DFT results

crystal, space group, system, method, computed Eg [eV], measured
Ba5Rh5Ga, "Amm2, No. 38", -, r²SCAN, 0.0, -
CsCu3Te2, "P-3m1, No. 164", -, HSE06, 2.0, -
Sr2AgIn, "Fm-3m, No. 225", -, r²SCAN, 0.0, -
Ni3Sn, "Pmmn, No. 59", -, PBE, 0.0, "Ni3Sn (P63/mmc): band gap 0 eV (a metal, no gap)"
RbNiO2, "Pmmn, No. 59", -, r²SCAN+rVV10, 0.5, -
gadolinium oxycyanamide, "P-3m1, No. 164", -, PBE, 2.9, -
BaLaAgFeO5, "Pmmm, No. 47", -, r²SCAN+U, 0.2, -
Rb4MnF6, "I4/mmm, No. 139", -, r²SCAN+U, 3.8, -
CsMgH3, "Pm-3m, No. 221", start: HSE06, GW (G0W0@HSE06), 4.3, -
L-antimony(III) oxyfluoride, -, -, HSE06, 4.2, -
LuIrSi, Pnma, -, r²SCAN, 0.0, -
anti-K2NiF4-type Ba4Sb2O, -, -, HSE06, 1.2, -
CuGa2Se3Br, "Cm, No. 8", -, HSE06, 1.7, -
Ag2S4O13, "C2, No. 5", -, r²SCAN+rVV10, 3.2, -
CdInBr3, "Cmcm, No. 63", -, DD-RSH-CAM with spin-orbit coupling, 3.8, -
BaTiSe2S, "Cmc2_1, No. 36", -, HSE06, 0.3, -